Computed values

Experimentally, SrSnO3 (Pnma) has a volume of 13.07 Å³/atom (diffraction). Within r2SCAN, cubic perovskite strontium tin oxide is found to have a volume per atom of 13.4 Å3/atom.
Within TPSS, BaSb₂ in #191 is found to have a frequency of the lowest Γ-point optical mode (negative values denote imaginary frequencies) of -63.43 cm^-1.
Sn₃PtS₆Se₂ in #8 was studied in PBEsol, where its hole eff. mass (directional harmonic avg.) equals 0.595 m_e.
Ba₃ZrTi₂O₉ in #123 (-3.6% biaxial strain parallel to (001), zero out-of-plane strain) was studied in PBEsol, where its avg. NN distance r_NN equals 2.115 Å, its shortest Ti–neighbor distance in the first coordination shell equals 1.942 Å and its longest Ti–neighbour distance in the first coordination sphere equals 1.966 Å.